Calculated properties

* calcium phosphide (Ca3P2) (Ia-3): r²SCAN heat of formation -1.32 eV/atom [expt.: Ca3P2 (phase not stated): formation enthalpy -506 kJ/mol (single crystal, 298 K)]
* Co4Ni4PtAl (Cmmm): r²SCAN net magnetic moment μ 0.99 μB per atom
* rubidium oxide (Rb2O) (R-3m): HSE06+D3 atomic volume 29.7 Å^3/atom [expt.: Rb2O (Fm-3m): volume 25.52 Å³/atom (diffraction)]
* MgCu2-type SrAl2: r²SCAN calculated band gap 0.00 eV
* Be5Sb2Te4 (Pnma): r²SCAN+rVV10 atomic volume 23.4 Å^3/atom
* Cu5TaO6 (C2/c): r²SCAN+U+rVV10 max. atomic moment 0.68 μ_B, magnetisation μ0M 0.00 T, energy gain of the FM state over the most stable alternative spin configuration -1.4 meV per magnetic atom
* Ti4Ta2O13 (C2/m): r²SCAN theoretical density 5.25 g/cm^3, formation energy with respect to competing phases 30 meV atom⁻¹, atomization energy per atom 6.98 eV/atom
* tetragonal copper(I) sulfide: r²SCAN+rVV10 heat of formation -0.20 eV/atom [expt.: Cu2S (phase not stated): formation enthalpy -79.5 kJ/mol]
* Ac3CBi (Pnma), (103) surface plane: r²SCAN surface energy per unit area 0.61 J/m^2
* CaCdHf2O6 (R-3): HSE calculated band gap 5.24 eV
* Co20TaSe42 (P-3): r²SCAN+rVV10 theoretical density 6.87 g/cm^3, formation energy with respect to competing phases 71 meV atom⁻¹, atomization energy per atom 3.84 eV/atom, density of states at the Fermi level 0.58 per eV per atom
* CsTaS3 (P21): r²SCAN+rVV10 B0 19 GPa
* ScHfFe4 (F-43m): r²SCAN max. atomic moment 2.48 μ_B, magnetisation μ0M 0.94 T, absolute spin polarisation at the Fermi level 1 %, energy gain of the FM state over the most stable alternative spin configuration 179 meV per magnetic atom
* HfZrTiSi4SbSe (Amm2), (001) surface plane: RPBE (remark: on the second side of (001), next to Se and Zr) dissociative adsorption barrier of gas-phase H2 (RPBE) 2.18 eV, H2 dissociation TS energy (RPBE) 2.18 eV, E_ads(dissociated H2, adjacent fragments, RPBE) 1.90 eV
* La2Sn (I4/mmm): r²SCAN+rVV10 theoretical density 7.00 g/cm^3, formation energy with respect to competing phases 42 meV atom⁻¹, atomization energy per atom 4.69 eV/atom, density of states at the Fermi level 0.47 per eV per atom
* NiZn3 (P63/mmc), (0001) surface, no spin: r²SCAN surface energy per unit area 1.18 J/m^2
* Ga3Te2S (C2/m): optB86b-vdW heat of formation -0.42 eV/atom
* Zr7Pb2C6 (R-3m): r²SCAN theoretical density 7.63 g/cm^3, formation energy with respect to competing phases 51 meV atom⁻¹, atomization energy per atom 6.92 eV/atom, density of states at the Fermi level 0.30 per eV per atom
* GaTi4Se4S4 (F-43m), (100) surface plane: the study of adsorption in HSE06 (starting from r²SCAN's structures) HSE06-calculated oxygen adsorption energy ΔE_O 0.55 eV, HSE06 adsorption energy of CO -0.55 eV, difference in adsorption energy (O minus CO) at the HSE06 level 1.09 eV
* AgAu3Bi2 (R-3m): r²SCAN+rVV10 B0 109 GPa
* NaBaScWO6 (F-43m): r²SCAN B0 161 GPa
* CdNiF6 (R-3), start: r²SCAN: GW (G₀W₀@r²SCAN) calculated band gap 4.34 eV
* TiNi5Te2 (I4/mmm): r²SCAN theoretical density 7.43 g/cm^3, formation energy with respect to competing phases -5 meV atom⁻¹, atomization energy per atom 4.40 eV/atom, density of states at the Fermi level 0.37 per eV per atom
* Mg2CdS3 (Fdd2): r²SCAN atomic volume 23.5 Å^3/atom